First-principles data

Sn2WMoS8 in Pmm2, orthorhombic, biaxial ε∥ = -1.5%, (100) plane by rVV10 => D(E) averaged from about 0.4 eV below to about 0.4 eV above EF 0.361 states/eV per atom, total energy per atom referenced to zero strain 2.391 meV atom⁻¹, ⟨σ∥⟩ (tension positive) -1.319 GPa
body-centered cubic Au by revPBE => D(E) averaged from about 0.2 eV below to about 0.2 eV above EF 0.295 states/eV per atom, avg. Fermi velocity vF 13.66 10⁵ m/s
CoAg2Cu in Pmm2, orthorhombic, pressure: 3 GPa by PBEsol => magnetization M 0.39 μ_B/atom
SnGe2O6 in C2, monoclinic, (010) plane strained biaxially by +2%, remaining dimensions unchanged by PBEsol (remark: doubtful) => direction-averaged hole mass mh (harmonic mean) 6.169 m_e
FePS4, 2D sheet by PBE => conduction band minimum below the vacuum level 4.91 eV
V4CN3 in P3m1, trigonal, pressure: 1.5 GPa by r2SCAN => average volume per atom 10.7 Å3/atom
Zr2Ta3N5 in R-3m, rhombohedral by optB88-vdW (remark: doubtful) => D(E) averaged from about 0.2 eV below to about 0.2 eV above EF 0.429 states/eV per atom
Ga2AlP3 in I-4m2, tetragonal, pressure: 2 GPa by PBE0@PBE => computed band gap Eg 2.89 eV
GaSbSe3, 2D sheet by PBE => lattice parameter along the a axis 3.854 Å, cell length b 5.719 Å, average nearest-neighbor distance ⟨dNN⟩ 2.701 Å, thickness excluding van der Waals radii 8.230 Å, shortest Se nearest-neighbour distance 2.634 Å, d_max from Se to its first coordination shell 2.931 Å
ordered WS0.75Se1.25 in P3m1, trigonal by LDA => direction-averaged hole mass mh (harmonic mean) 0.884 m_e
BAs in P63/mmc, hexagonal by r2SCAN+rVV10 => average volume per atom 18.4 Å3/atom [measured: BAs (F-43m): volume 13.63 Å³/atom (diffraction)]
ordered Sn0.5Si0.5O2 in C2221, orthorhombic by PBE => bulk modulus B0 14 GPa
GeZn2O3 in P3m1, trigonal by MACE-MPA-0 (machine-learned potential) (remark: without LO-TO splitting) => highest Γ-point phonon frequency 534 cm-1
L10 PdZn, uniaxial [001] strain of +0.8% by PET-MAD-S 1.6 (machine-learned potential) (remark: without LO-TO splitting) => highest Γ-point phonon frequency 199 cm-1
NiPt5GeSi5 in Pm, monoclinic by PBE => D(E) averaged from about 0.4 eV below to about 0.4 eV above EF 0.232 states/eV per atom
As2Se3, 2D sheet, uniaxial ε = -0.8% along the shortest lattice translation by LDA => conduction band minimum below the vacuum level 4.07 eV
Cu3Au-type La3In by r2SCAN+SOC => min. optical phonon freq. at Γ (imag. as negative) 28.33 cm-1
W2Se3Te in P3m1, +2% biaxial strain in the (0001) plane by rev-vdW-DF2 => lattice parameter along the a axis 3.426 Å, cell parameter along the c axis 13.23 Å, ρ_calc 9.042 g/cc, average nearest-neighbor distance ⟨dNN⟩ 2.595 Å, shortest Te nearest-neighbour distance 2.727 Å, d_max from Te to its first coordination shell 2.727 Å
TiMoH in Amm2, orthorhombic, biaxial ε∥ = -1.6%, (001) plane by r2SCAN => D(E) averaged from about 0.2 eV below to about 0.2 eV above EF 0.626 states/eV per atom, avg. Fermi velocity vF 4.365 10⁵ m/s
In2GaAl3N6 in Cm, monoclinic, +1.6% uniaxial deformation along [010], cell otherwise fixed by PBEsol => average nearest-neighbor distance ⟨dNN⟩ 1.949 Å, shortest In nearest-neighbour distance 2.093 Å, d_max from In to its first coordination shell 2.180 Å
MoTe2, 2D sheet, uniaxially strained in-plane by +3%, normal to a shortest lattice vector by r2SCAN => valence band maximum below the vacuum level 5.10 eV
2H-WSe2 in P63/mmc, hexagonal, biaxial ε∥ = -3.6%, (0001) plane by GFN1-xTB (tight binding) (remark: without LO-TO splitting) => highest Γ-point phonon frequency 323 cm-1 [measured: unstrained WSe2 (P63/mmc): highest zone-centre phonon 310 cm⁻¹ (resonant Raman scattering)]
K2CaZnF6 in P4/mmm, tetragonal by HSE06@PBE => computed band gap Eg 7.16 eV
GeHf2N4 in P21/m, monoclinic by PBE (remark: doubtful) => electron effective mass m* 0.45 m_e
GaTe, 2D sheet by PBE => computed direct gap Eg,dir 1.690 eV
AgCu3O2 in Cmce, orthorhombic, biaxial ε∥ = +1%, (001) plane by LDA => average volume per atom 13.2 Å3/atom
TaVO5 in P2/m, monoclinic, pressure: 20 GPa by r2SCAN+rVV10 => direction-averaged hole mass mh (harmonic mean) 1.730 m_e
NbSi2C2Sn in Imm2, orthorhombic, pressure: 3 GPa by r2SCAN => D(E) averaged from about 0.2 eV below to about 0.2 eV above EF 0.412 states/eV per atom
BeMg2O3 in Imm2, orthorhombic by PBE (remark: doubtful) => direction-averaged hole mass mh (harmonic mean) 1.043 m_e
Pt2CuPb in Fm-3m, cubic by r2SCAN => computed band gap Eg 0.00 eV
LaB6 in Pm-3m, cubic, biaxial ε∥ = -3%, (111) plane by PBEsol => average volume per atom 9.7 Å3/atom [measured: unstrained LaB6 (Pm-3m): volume 10.26 Å³/atom (diffraction)]
NiSi in Pnma, orthorhombic, in the TiSi lattice by PBEsol => D(E) averaged from about 0.4 eV below to about 0.4 eV above EF 0.577 states/eV per atom